{"formula": "ordered Mg0.5Cd0.25Zn0.25O", "sg": "Pm, No. 6", "case": "+1.6% biaxial strain in the (001) plane, other dimensions held", "xc": "PBEsol", "remark": "doubtful", "static permittivity": 8.6}
{"formula": "ordered ZnS0.5Se0.5", "sg": "P3m1, No. 156", "case": "-4.5% biaxial strain in the (0001) plane", "xc": "PBE+D3", "mean electron mass [m_e]": 0.14}
{"formula": "MgSiPAs", "sg": "R3m, No. 160", "case": "+3% biaxial strain in the (0001) plane, other dimensions held", "xc": "LAK", "density of states within about 0.2 eV of the Fermi level [states/eV per atom]": 0.150, "mean Fermi velocity [10⁵ m/s]": 2.681, "mean in-plane stress, positive in tension [GPa]": 3.781}
{"formula": "VZrHfS6", "sg": "P3m1, No. 156", "xc": "r2SCAN", "net moment [μB/atom]": 0.20}
{"formula": "EuPtBi", "sg": "P-6m2", "case": "at 2 GPa", "xc": "PBEsol", "density of states within about 0.2 eV of the Fermi level [states/eV per atom]": 1.911, "mean Fermi velocity [10⁵ m/s]": 1.186, "spin polarisation near the Fermi level [%]": 86.93, "largest spin moment on one atom [μB]": 6.496}
{"formula": "AlBiScLaO6", "sg": "R3, No. 146", "case": "+5.4% shear strain between [11-20] and [1-100]", "xc": "GW (G0W0@PBE)", "calculated band gap [eV]": 3.54}
{"formula": "Cd5ZnTe6", "sg": "P31m, No. 157", "case": "+2% biaxial strain in the (0001) plane", "xc": "PBEsol", "energy relative to the unstrained cell [meV/atom]": 6.088, "mean in-plane stress, positive in tension [GPa]": 1.457}
{"formula": "ScLaSi", "sg": "I4/mmm, No. 139", "case": "on the lattice of LaScGe", "xc": "PBEsol", "lowest optical phonon at the zone centre (negative if imaginary) [cm⁻¹]": 77.38}
{"formula": "Al2S3 (aluminium sulfide)", "sg": "R-3c, No. 167", "xc": "HSE06", "calculated smallest direct gap [eV]": 3.668, "observed": "Al2S3 (α, P61): band gap = 4.1 eV (300 K)"}
{"formula": "LuNi2B2C (lutetium nickel borocarbide)", "sg": "I4/mmm, No. 139", "xc": "PBE", "density of states within about 0.2 eV of the Fermi level [states/eV per atom]": 0.495}
{"formula": "WNb4C5", "sg": "R-3m, No. 166", "case": "on the lattice of Zr4WC5", "xc": "PBE", "mean distance to the nearest neighbour [Å]": 2.301, "mean distance from the Nb site to its 6 nearest neighbours [Å]": 2.328}
{"formula": "MnFePtNi", "sg": "Pmmm", "case": "+3% uniaxial strain along [100], other dimensions held", "xc": "TPSS", "density of states within about 0.2 eV of the Fermi level [states/eV per atom]": 1.034, "spin polarisation near the Fermi level [%]": -51.44, "largest spin moment on one atom [μB]": 3.449}
{"formula": "HgBa", "sg": "Pm-3m, No. 221", "case": "on the lattice of SrHg", "xc": "PBEsol", "mean distance to the nearest neighbour [Å]": 3.395, "mean distance from the Ba site to its 8 nearest neighbours [Å]": 3.395}
{"formula": "AlFeCo2", "sg": "Fm-3m, No. 225", "case": "+0.5% uniaxial strain along [001]", "xc": "PBE+rVV10L", "remark": "doubtful", "density of states within about 0.2 eV of the Fermi level [states/eV per atom]": 0.255, "spin polarisation near the Fermi level [%]": 69.44}
{"formula": "Re3B", "sg": "Cmcm, No. 63", "case": "at 20 GPa", "xc": "LDA", "calculated band gap [eV]": 0.00, "observed": "Re3B (Cmcm) at ambient pressure: band gap = 0 eV (a metal, no gap)"}
{"formula": "ordered PbHf0.5Ti0.5O3", "sg": "P4mm, No. 99", "case": "+1.5% biaxial strain in the (100) plane", "xc": "PBE", "density [g/cm³]": 8.625, "mean distance to the nearest neighbour [Å]": 2.058, "shortest distance from O to its first shell of neighbours [Å]": 1.752, "longest distance from O to its first shell of neighbours [Å]": 2.096, "strain normal to the (100) plane [%]": -0.874}
{"formula": "ordered Ge0.7Si0.3", "sg": "R3m, No. 160", "xc": "PET-OMat-S (machine-learned potential)", "remark": "without LO-TO splitting", "top optical phonon [cm-1]": 454}
{"formula": "InGaScAlO6", "sg": "Cm", "xc": "BLYP", "volume [Å³/atom]": 12.6}
{"formula": "ordered Ga0.125Al0.875As0.5Sb0.5", "sg": "Cm, No. 8", "case": "-1.5% biaxial strain in the (100) plane", "xc": "optB88-vdW", "hole mass (harmonic mean over directions) [m_e]": 0.214}
{"formula": "ZrTi2SrO6", "sg": "P4/mmm, No. 123", "xc": "PBEsol", "volume [Å³/atom]": 11.4}
{"formula": "Ga2AlN3", "sg": "Imm2, No. 44", "case": "+1% biaxial strain in the (001) plane", "xc": "PBE+D3(BJ)", "calculated band gap [eV]": 2.42, "observed": "Ga2AlN3 (alloy, P63mc): band gap = 4.09 eV (film, photoluminescence peak)"}
{"formula": "SrCePdO4", "sg": "I4mm", "xc": "PBE", "energy of formation [eV/atom]": -2.08}
{"formula": "C15 Al2Ca", "sg": "Fd-3m, No. 227", "xc": "SCAN", "volume [Å³/atom]": 21.1, "observed": "volume = 21.49 Å³/atom (diffraction)"}
{"formula": "ordered GaP0.5As0.5", "sg": "P3m1, No. 156", "xc": "HSE06", "calculated band gap [eV]": 1.55, "observed": "GaP0.5As0.5 (alloy, F-43m): band gap = 2.0 eV (300 K)"}